Simulation summary

crystal; symmetry; system; theory; remark; result; experimental value
tetragonal ZnV2O4; I41/amd; ε_biax = +1% in the (100) plane; PBEsol; -; "electronic density of states near the Fermi level (within about 0.4 eV) 0.629 states/eV per atom; largest local spin magnetic moment μ_spin 1.560 μB; total energy per atom referenced to zero strain 1.796 meV/atom; mean in-plane stress (negative in compression) 3.013 GPa"; unstrained ZnV2O4 (I41/amd): ordered moment 0.65 μB (for V, 1.8 K, neutron powder diffraction)
C2H6Cd; P21/c; -; r²SCAN+D3(BJ); doubtful; a 7.011 Å; -
cubic BaSmPt4; F-43m; -; PBEsol; -; "electronic density of states near the Fermi level (within about 0.2 eV) 3.156 states/eV per atom; degree of spin polarisation around E_F 79.20 %; largest local spin magnetic moment μ_spin 5.450 μB"; -
Ca3Fe2O5Cl2; I4/mmm; -; r²SCAN; -; total magnetic moment per atom 0.78 μ_B/atom; -
Sr2CoAuIn4; Amm2; -; r²SCAN; -; cell volume per atom 24.8 Å3/atom; -
monoclinic Co2Ni2CuAl5; P2/m; -; r²SCAN+rVV10; -; electronic density of states near the Fermi level (within about 0.2 eV) 0.448 states/eV per atom; -
hexagonal ZrMoSi; P-62m; -; PBEsol; -; heat of formation -0.69 eV/atom; -
Ca2SnO4; Fddd; -; AM05; -; theoretical E_g (direct) 2.489 eV; Ca2SnO4 (Pbam): band gap 5.05 eV
monoclinic TiVRh; P2/c; ε_biax = -1.5% in the (001) plane; HSE06; -; theoretical E_gap 0.00 eV; -
monoclinic FeNi2S4; C2/m; -; HSE06; doubtful; "electronic density of states near the Fermi level (within about 0.2 eV) 0.210 states/eV per atom; degree of spin polarisation around E_F 85.66 %; largest local spin magnetic moment μ_spin 1.191 μB"; -
MgIr2O6; Cmmm; -; r²SCAN; -; "electronic density of states near the Fermi level (within about 0.4 eV) 0.476 states/eV per atom; E − E(P42/mnm ordering) 25.68 meV/atom"; -
MgMn3Se2Te2; P3m1; on the lattice of MgZn3Se2Te2; vdW-DF2; -; total magnetic moment per atom 1.85 μ_B/atom; -
Hf2Sn3S4Se6; P3m1; -0.75% biaxial strain in the (0001) plane; B3LYP; -; theoretical E_g (direct) 2.126 eV; -
rhombohedral KMnBr6; R-3; -; PET-OMat-S (machine-learned potential); -; cell volume per atom 33.9 Å3/atom; -
monoclinic NiTi2Te4; C2/m; -; r²SCAN; -; "electronic density of states near the Fermi level (within about 0.2 eV) 0.525 states/eV per atom; arithmetic mean of the Voigt and Reuss shear moduli 36.48 GPa; VRH Young's modulus 92.17 GPa; Hill-averaged Poisson ratio 0.263; polycrystalline longitudinal sound velocity 4.068 km/s; shear sound speed (polycrystalline) 2.307 km/s"; -
monoclinic Pt2IrNiSi4; Pm; -; LAK; -; electronic density of states near the Fermi level (within about 0.2 eV) 0.230 states/eV per atom; -